- Sr3Ni7Si4 (space group No. 194): r2SCAN+rVV10 volume 17.0 Å³/atom
- CaCu2Al2 (space group No. 139): DFT (PBEsol) volume 17.4 Å³/atom
- Li2SrTl3 (space group No. 191): r2SCAN meta-GGA volume 25.9 Å³/atom
- KNaLi12S7 (space group P4/nmm): r2SCAN+rVV10 volume 16.3 Å³/atom
- Tb3Pd4In (space group No. 123): r2SCAN meta-GGA volume 20.4 Å³/atom
- Ca7Mg5Te4O24 (space group No. 146): r2SCAN meta-GGA volume 11.6 Å³/atom
- CsPb3LaTe5 (space group R3m): r2SCAN+rVV10 volume 38.2 Å³/atom
- MgGaBi3Te (space group No. 164): rev-vdW-DF2 volume 33.2 Å³/atom
- Ge3(BO3)2 (space group No. 167): r2SCAN+rVV10 volume 13.2 Å³/atom
- Li2IrF (space group No. 166): r2SCAN meta-GGA volume 11.0 Å³/atom
- Ba2Ge3Te (space group P21/m): DFT (PBEsol) volume 36.1 Å³/atom
- Li2CaMgCl6 (space group No. 12): r2SCAN meta-GGA volume 22.4 Å³/atom
- Cs4MgI3Br3 (space group No. 161): r2SCAN meta-GGA volume 46.4 Å³/atom
- Lu3NiZn3Ge2 (space group No. 189): r2SCAN meta-GGA volume 17.8 Å³/atom
- NbPtSn (space group No. 216): r2SCAN meta-GGA volume 20.6 Å³/atom
- zirconium monochloride (space group No. 129): r2SCAN+rVV10 volume 23.8 Å³/atom [expt.: ZrCl (R-3m): volume = 22.37 Å³/atom (diffraction)]
- AgBe3ScS5 (space group R3m): r2SCAN meta-GGA volume 16.8 Å³/atom
- lithium tellurate (space group No. 65): r2SCAN meta-GGA volume 11.2 Å³/atom [expt.: Li2TeO4 (P4122): volume = 10.82 Å³/atom (diffraction)]
- calcium iodide (space group No. 227): r2SCAN+rVV10 volume 40.9 Å³/atom
- MgPtH (space group No. 123): DFT (PBEsol) volume 11.5 Å³/atom
- TlAg2Te2 (space group No. 139): r2SCAN meta-GGA volume 28.3 Å³/atom
- NaYS2 (space group R-3m): r2SCAN meta-GGA volume 22.7 Å³/atom [expt.: volume = 22.49 Å³/atom (302 K, diffraction)]
- K2Zn2BiP (space group No. 25): r2SCAN+rVV10 volume 28.3 Å³/atom
- ScO(HCO2) (space group Pmm2): r2SCAN meta-GGA volume 11.6 Å³/atom